First-principles data

* ZrVCo in Amm2, (100) surface: r2SCAN E_surf 2.34 J/m²
* stannite Cu₂ZnGeTe₄: r2SCAN ΔEf -0.23 eV atom⁻¹
* Ga₄GeSb₂Te in I4̄2m: the study of doping limits (r2SCAN, against HSE06's band edges) n-type doping limit below the CBM 0.46 eV, VBM-referenced Fermi energy at the hole-doping limit -0.04 eV
* Hg3Cd8WTe12 in P1, (101) surface: r2SCAN+rVV10 (remark: perhaps lowered by a distortion) E_surf 0.34 J/m²
* defect chalcopyrite mercury gallium sulfide in I4̄: r2SCAN+rVV10 magnetic moment 0.00 μB/atom
* alpha-antimony tritelluride: HSE06 (remark: without spin-orbit coupling) calculated band gap 0.43 eV; vs experiment: band gap = 0.3 eV (rhombohedral)
* InSi₆Te₈ in R3̄, (011̄5) surface: r2SCAN+rVV10 E_surf 0.18 J/m²
* L12 ScRh₃: r2SCAN shear modulus 92 GPa, elastic modulus (E) 240 GPa
* Sr₂₄Ca₇MgO₃₂ in R3m: PBE0 mean atomic volume 16.4 Å³ per atom
* BaLaCuS₃ in Cmcm: r2SCAN crystallographic density Dx 4.77 g/cm^3, E_hull (compound itself excluded from the hull) 9 meV/atom, atomisation energy per atom 5.11 eV atom⁻¹
* GaSn₂Bi in I4̄2d: r2SCAN+rVV10 elongation of the equilibrium crystal habit 1, equilibrium crystal shape (ECS) flatness 1.03, area-averaged γ of the equilibrium crystal shape (ECS) 0.591 J/m², 5 nm particle formation energy 0.210 eV atom⁻¹, sphericity (Wulff construction) 0.93
* SmPdGa in Pnma: r2SCAN crystallographic density Dx 8.90 g/cm^3, E_hull (compound itself excluded from the hull) -32 meV/atom, N(EF) 0.56 per eV per atom
* corundum-type gallia: r2SCAN mean atomic volume 9.7 Å³ per atom; vs experiment: Ga2O3 (C2/m): volume = 10.44 Å³/atom (273 K, diffraction)
* TaV₂W₂Si₁₀ in I4/mmm: r2SCAN shear modulus 177 GPa, elastic modulus (E) 414 GPa
* Ge23O44(AsO4) in C2: r2SCANh ΔEf -1.72 eV atom⁻¹
* Sm₂Ta₃O₈S₂ in Pbam, (021) surface: r2SCAN E_surf 1.06 J/m²